DFT results

## MoTaS2Se2 [P3m1], antimony on the tantalum site, 1 of 4 replaced
PBE+D3(BJ) results
lattice constant a: 3.328 angstrom
c: 12.40 angstrom
average distance from the dopant site to its 6 nearest neighbors: 2.680 angstrom
relative change in volume per atom: 2.683 %

## Ti2SiGe, (100) surface slab, about 7 Å thick, orientation given in the ordered crystal's axes, with vanadium in place of the outermost titanium
GGA-PBEsol results
work function: 4.47 eV

## WMoSSe3 [Pmn21], sheet, 2 layers
HSE06@PBE results
calculated band-gap energy: 1.61 eV

## argutite (germanium dioxide)
GGA-PBE results
E_f: -1.56 eV per atom
measured: formation enthalpy -580.1 kJ/mol (298.15 K)